With PBEsol, we obtain for AgAlSe2 (space group No. 84) an elastic stiffness constant C33 of 46.30 GPa, an elastic stiffness constant C44 of 2.03 GPa, a polycrystalline Poisson's ratio ν (Hill average) of 0.302, a longitudinal wave velocity of the polycrystalline aggregate of 2.029 km/s, a polycrystalline shear wave velocity of 1.080 km/s and a θ_D from the mean sound velocity of 118.2 K.
Calculations on CaPt2BP (space group No. 107) with HSE06 yield a cell volume per atom of 14.7 Å³/atom.
Calculations on CuInSO (space group C2/m) with r2SCAN yield a highest Γ-point phonon frequency of the simulation cell of 602.2 cm-1 and a ΔE_mix vs. R-3m CuInO2 and R-3m CuInS2 of 50.77 meV atom⁻¹.
Calculations on Sr3Lu4O9 (space group R3) with MACE-MPA-0 (machine-learned potential) yield an elastic stiffness constant C44 of 43.34 GPa, a highest Γ-point phonon frequency of the simulation cell of 638.3 cm-1, a polycrystalline Poisson's ratio ν (Hill average) of 0.293, a longitudinal wave velocity of the polycrystalline aggregate of 5.110 km/s, a polycrystalline shear wave velocity of 2.763 km/s and a θ_D from the mean sound velocity of 368.4 K.
Calculations on Al6P5As (space group No. 25) with GFN1-xTB (tight binding) yield a compression modulus of 70 GPa.
With rVV10, we obtain for In2ZrF6 (space group P-3m1) (-2.4% biaxial strain in the (0001) plane) a total energy per atom referenced to zero strain of 2.938 meV atom⁻¹ and an average in-plane normal stress (+ tensile, − compressive) of -1.136 GPa.
With r2SCAN, we obtain for Au2ZnSnSeTe3 (space group No. 8) a DOS near E_F (about ±0.2 eV) of 0.116 states/eV per atom.
Calculations on InAl3AsSb3 (space group No. 8) with HSE06 yield a cell parameter a of 14.37 Å, a unit cell dimension b of 4.339 Å, a c of 7.527 Å, a calculated density of 4.571 g/cm^3, an average distance from each atom to its closest neighbor of 2.599 Å and a conventional-cell β of 100.0 deg.
With r2SCAN, we obtain for Na2Tl2Se5S (space group No. 8) (remark: doubtful: it relaxed to a cell whose proportions differ from the given one's by over 8%) a one-third of the trace of the high-frequency dielectric tensor of 7.887 and a directionally averaged long-wavelength refractive index of 2.808.
Calculations on InAl2P2As (space group No. 119) (-4.5% biaxial strain in the (110) plane) with r2SCAN yield a computed smallest valence-to-conduction band gap at the same k-point of 1.754 eV.
Calculations on TiAu4 (space group No. 87) with optB88-vdW yield a wavenumber of the lowest-lying optical phonon at the Brillouin zone centre (negative if imaginary) of 65.72 cm-1.
With GFN1-xTB (tight binding), we obtain for TiSi3C4 (space group No. 38) an effective mass of electrons of 2.41 m_0.
Calculations on Pt3Cd2Cu (space group No. 164) with HSE06 yield a DOS near E_F (about ±0.2 eV) of 0.419 states/eV per atom.
With B3LYP+SOC, we obtain for CdO (space group R3m) (-1% uniaxial strain along [0001]) a cell volume per atom of 16.8 Å³/atom. Experiment gives unstrained CdO (Fm-3m) a volume of 12.94 Å³/atom (diffraction).
With r2SCAN, we obtain for SnGe8C (space group No. 160) a heat of formation of 0.33 eV per atom.
With LDA, we obtain for In4AlGaP2Sb4 (space group No. 1) a cell volume per atom of 28.6 Å³/atom.